Q: What does MACE-MPA-0 (machine-learned potential) give for La$_{4}$Zn$_{2}$O (I4/mmm, #139)?
A: The lowest zone-center optical phonon frequency (negative if imaginary) is 55.89 cm-1.

Q: What does GLLB-SC give for Cd$_{3}$In$_{3}$P$_{3}$Se$_{2}$S (Cm, #8) (under 1.5 GPa)?
A: The computed E$_{g}$^dir is 1.487 eV.

Q: What does r2SCAN give for In5P4As (I-4)?
A: The volume is 26.3 Å3/atom.

Task: estimate the PBEsol result for Sc$_{2}$NbSiO$_{7}$ (Cm, #8) (remark: without LO-TO splitting).
Answer: ω$_{max}$(Γ) 984 cm-1

Task: estimate the HSE06 result for TaAuAl (I4mm, #107) (remark: doubtful: it includes the strain energy of another functional's geometry).
Answer: formation energy per atom -0.27 eV atom⁻¹

Q: What does HSE06 give for copper molybdate-III ((010) in-plane biaxial strain of -4.5%, no out-of-plane cell relaxation) (remark: not the ground state)?
A: The magnetic moment is 0.17 μB per atom.

Q: What does PBEsol give for NbMn (Pm$\bar{3}$m, #221)?
A: The volume is 13.9 Å3/atom.

Measurements on unstrained CuAlSnSe4 (tetragonal) find a band gap of 1.9 eV.
Task: estimate the HSE06 result for CuAlSnSe$_{4}$ (I$\bar{4}$, #82) (ε$_{biax}$ = +1% in the (001) plane).
Answer: computed bandgap energy 1.81 eV

Measurements on MoN (P63mc) find a volume of 10.01 Å³/atom (diffraction).
Task: estimate the PBEsol result for molybdenum mononitride (MoN) (P$\bar{6}$2m, #189).
Answer: volume 10.6 Å3/atom

When unstrained Ga2O3 (C2/m) is measured, the volume is 10.44 Å³/atom (273 K, diffraction).
Q: What does PBEsol give for β-gallium(III) oxide (ε$_{biax}$ = +1.5% in the (010) plane)?
A: The volume is 10.8 Å3/atom.

Q: What does r2SCAN give for B$_{5}$N$_{2}$P$_{2}$As (R3m, #160)?
A: The crystallographic density D$_{x}$ is 3.723 g/cm3, the average nearest-neighbour interatomic distance is 1.752 Å, the unit cell dimension a is 3.032 Å, the lattice parameter c is 36.80 Å and the avg. 1NN shell distance (B site) is 1.846 Å.

Q: What does PBEsol give for ordered Ga$_{0.6}$Al$_{0.4}$P$_{0.6}$Sb$_{0.4}$ (R3m, #160)?
A: The lowest zone-center optical phonon frequency (negative if imaginary) is 38.36 cm-1, the direction-averaged lattice contribution to the thermal conductivity at room temperature is 16.70 W/(m·K), the phonon thermal conductivity perpendicular to the c-axis at room temperature is 20.45 W/(m·K) and the average lattice thermal conductivity of the isotopically pure crystal at room temperature is 17.02 W/(m·K).

Task: estimate the LC-ωPBE result for LuSb2O4Cl (P4/mmm).
Answer: computed E$_{g}$^dir 6.985 eV

Q: What does r2SCAN give for BaPbCdO$_{2}$Cl$_{2}$ (Cm, #8) (in the unit cell of SrPbCdO$_{2}$Cl$_{2}$)?
A: The computed bandgap energy is 3.27 eV.

Q: What does vdW-DF-C09 give for HfIn$_{2}$ (P4/mmm, #123)?
A: The formation energy per atom is -0.10 eV atom⁻¹.

Task: estimate the LDA result for GaAlInBP$_{4}$ (Pm, #6).
Answer: volume 18.4 Å3/atom